Crystal & Symmetry & Case & measured & Functional & Remark & Highest optical phonon frequency at Γ [cm⁻¹] \\
\hline
Y2Ag3 & I4/mmm & on the lattice of Sc2Ag3 & - & GAM & without LO-TO splitting & 184 \\
Mg$_2$Cd$_3$S$_4$Te & R3m & - & - & DFT (r2SCAN) & without LO-TO splitting & 379 \\
wurtzite boron phosphide & - & uniaxial strain ε = +3% along [11$\bar{2}$0] & unstrained BP (zinc blende, F-43m): highest zone-centre phonon = 794 cm⁻¹ (300 K, Raman scattering) & DFT (r2SCAN) & without LO-TO splitting & 806 \\
SnGeSeTe & P2$_1$/m & - & - & r2SCAN+rVV10 & without LO-TO splitting & 206 \\
CaMgIn & P4/nmm & at 2 gigapascals & - & DFT (r2SCAN) & without LO-TO splitting & 254 \\
KClF$_6$ & R$\bar{3}$ & uniaxial strain ε = +0.75% along [11$\bar{2}$0] & - & r2SCAN+D3(BJ) & without LO-TO splitting & 572 \\
Zr$_3$AgZn$_2$ & P4/mmm & - & - & DFT (r2SCAN) & without LO-TO splitting & 184 \\
Ti$_2$Rh & I4/mmm & (001) plane strained biaxially by -3.6% & - & HISS & without LO-TO splitting & 380 \\
PbSi7 & Cmm2 & - & - & DFT (r2SCAN) & without LO-TO splitting & 511 \\
GaPbIO$_6$ & P312 & (0001) plane strained biaxially by -0.5% & - & DFT (PBEsol) & without LO-TO splitting & 669 \\
TaCoCuAl & F$\bar{4}$3m & - & - & DFT (PBEsol) & without LO-TO splitting & 304 \\
Mg4TaNbN6 & C2 & - & - & DFT (PBEsol) & without LO-TO splitting & 791 \\
iodyl fluoride (IO$_2$F) & Cc & (010) plane strained biaxially by +3% & - & HSE06+D3(BJ) & doubtful: it relaxed to a cell whose proportions differ from the given one's by over 8%; without LO-TO splitting & 923 \\
strontium thioaluminate (SrAl$_2$S$_4$) & I422 & with the lattice vectors of BaAl$_2$S$_4$ & - & PBEsol+SOC & without LO-TO splitting & 498 \\
Mg$_3$Zn$_2$S$_3$Se$_2$ & R3m & under uniaxial strain of -2.25% in the [1$\bar{1}$00] direction, other dimensions fixed & - & DFT (r2SCAN) & without LO-TO splitting & 400 \\
NbVB$_2$ & Pmc2$_1$ & - & - & DFT (PBEsol) & without LO-TO splitting & 742 \\